First-principles data

formula; space group; case; method; remark; highest Γ-point phonon frequency [cm⁻¹]; measured
Pt2 S2 Se4 Ti1; Cm, #8; -; r2SCAN+D3(BJ); without LO-TO splitting; 396; -
Al1 N2 Sc1; R3m, #160; +2% biaxial strain in the (0001) plane; DFT-r2SCAN; without LO-TO splitting; 692; -
rhombohedral graphite (carbon); R-3m, #166; +3.38% shear strain between [1-100] and [11-20]; DFT (LDA); without LO-TO splitting; 1609; unstrained C (diamond, Fd-3m): highest zone-centre phonon = 1332 cm⁻¹ (single crystal, T2g, Raman)
Mo1 Zr5; C2/m, #12; +2.4% biaxial strain in the (001) plane, other dimensions held; PET-OMat-S (machine-learned potential); without LO-TO splitting; 179; -
Au1 In1 O2; P6_3/mmc, #194; -; DFT-HSE06; without LO-TO splitting; 684; -
Be4 Cd1 S2 Se3; Imm2, #44; -; DFT-r2SCAN; without LO-TO splitting; 600; -
Au7Ge; Fm-3m; -; DFT-r2SCAN; without LO-TO splitting; 142; -
rutile GeO2; P42/mnm; -1.5% biaxial strain in the (110) plane; DFT-r2SCAN; without LO-TO splitting; 890; unstrained GeO2 (rutile-type, P42/mnm): highest zone-centre phonon = 873 cm⁻¹ (300 K, micro-Raman spectroscopy)
Nb1 Si2 Ti2; P4/mbm, #127; -1.5% uniaxial strain along [110]; DFT-HSE06; without LO-TO splitting; 484; -
Ti10CdIn; C2/m; -3% uniaxial strain along [100]; DFT-PBEsol; without LO-TO splitting; 263; -
Ba2Ga; I4/mmm; -; DFT-PBEsol; without LO-TO splitting; 108; -
GePb2Te3; C2/m; on the lattice of GeSn2Te3; DFT-PBEsol; without LO-TO splitting; 150; -